Simulation summary

| formula | space group | method | volume [Å³ per atom] | experiment |
|---|---|---|---|---|
| BiNi$_{2}$GaO$_{6}$ | No. 146 | HSE06 | 11 | - |
| Gd$_{2}$Ni$_{2}$O$_{7}$ | No. 227 | r2SCAN | 11 | - |
| InNbW$_{3}$Se$_{8}$ | No. 194 | r2SCAN | 25 | - |
| TaNbB$_{2}$ | No. 38 | r2SCAN | 11 | - |
| Sr7BeMn16F48 | P31m | HSE06 | 15 | - |
| TlBO$_{2}$ (thallium(I) metaborate) | No. 76 | r²SCAN+rVV10 | 15 | volume = 15.91 Å³/atom (diffraction) |
| Ta$_{8}$Si$_{9}$As$_{7}$ | No. 99 | r2SCAN | 16 | - |
| CaCe$_{2}$UO$_{8}$ | No. 139 | HSE06 | 13 | - |
| Ni2SiAs | P21/c | r2SCAN | 13 | - |
| Hf$_{11}$Nb$_{5}$N$_{16}$ | No. 8 | r2SCAN | 12 | - |
| BaZn(PO$_{4}$)F | No. 14 | r2SCAN | 15 | - |
| Sc$_{7}$O$_{6}$N$_{2}$ | No. 225 | r2SCAN | 12 | - |
| Sr2HfSe4 | Pbca | r²SCAN+rVV10 | 29 | - |
| In$_{2}$Ti$_{5}$O$_{12}$ | No. 12 | r2SCAN | 13 | - |
| Ba$_{2}$In$_{2}$Se$_{5}$ | No. 33 | r²SCAN+rVV10 | 32 | Ba2In2Se5 (Pbca): volume = 30.57 Å³/atom (diffraction) |
| CuPt-ordered InGaAs$_{2}$ | No. 160 | r²SCAN+rVV10 | 25 | - |
| In2AlN3 | I-4m2 | r²SCAN+rVV10 | 14 | - |
| Na$_{5}$In$_{2}$Ga$_{3}$O$_{10}$ | No. 12 | r²SCAN+rVV10 | 11 | - |
| Bi$_{2}$TeS$_{2}$ | No. 62 | rev-vdW-DF2 | 28 | - |
| ScBC | No. 194 | r2SCAN | 9 | - |
| Mg$_{6}$B$_{14}$O$_{26}$(SO$_{4}$) | No. 146 | r2SCAN | 9 | - |
| AlVO4 | P3121 | r²SCANh | 15 | - |
| Ti$_{4}$Nb$_{4}$Re$_{4}$Hg$_{3}$ | No. 139 | r2SCAN | 17 | - |
| Ag16BiAl7B8Se32 | P-4 | HSEsol | 22 | - |
| Zn$_{4}$Be$_{2}$As$_{3}$N$_{9}$ | No. 4 | HSE06 | 10 | - |
| CeThZr$_{4}$N$_{8}$ | No. 38 | r2SCAN | 13 | - |
| Y3Si2As | Pmmn | r2SCAN | 23 | - |
| Co$_{2}$IrP$_{3}$I$_{5}$F$_{9}$ | No. 5 | r2SCAN | 27 | - |
| LiY$_{7}$Cu$_{16}$O$_{32}$ | No. 1 | HSE06 | 11 | - |
| Sr3PtO4 | Pmma | HSEsol | 15 | - |
| NbRh | No. 123 | r2SCAN | 16 | volume = 15.38 Å³/atom (diffraction) |
| stannite CoCu2SiS4 | - | r²SCAN+rVV10 | 17 | volume = 17.87 Å³/atom (diffraction) |